KAu2 (Fd-3m) / r2SCAN meta-GGA / average volume per atom 22.4 Å³/atom; vs measured: KAu2 (P63/mmc): volume 22.34 Å³/atom (diffraction)
W3B2P2 (Cmmm), no spin / DFT (PBE) / average volume per atom 12.4 Å³/atom
NbOF3 (Cmcm) / r2SCAN meta-GGA / average volume per atom 13.3 Å³/atom
PH2Cl3 (R-3), non-spin-polarized / r2SCAN+D4 / average volume per atom 20.4 Å³/atom
Th3P4-type Hf3N4 / DFT (PBE) / average volume per atom 10.9 Å³/atom; vs measured: volume 10.75 Å³/atom (diffraction)
IrVO4 (P-421m) / r2SCAN meta-GGA / average volume per atom 10.2 Å³/atom
ScMgRhPb (F-43m) / r2SCAN meta-GGA / average volume per atom 19.2 Å³/atom
AuBF4 (Ccc2) / r2SCAN meta-GGA / average volume per atom 16.7 Å³/atom
Ti2OsPd (Pm-3m) / DFT (PBE) / average volume per atom 15.3 Å³/atom
CsMgCd (P-43m) / r2SCAN meta-GGA / average volume per atom 48.0 Å³/atom
RbGdTeS (Pmmn) / r2SCAN+rVV10 / average volume per atom 33.5 Å³/atom
Gd2MnOs3 (P63/mmc) / r2SCAN meta-GGA / average volume per atom 18.1 Å³/atom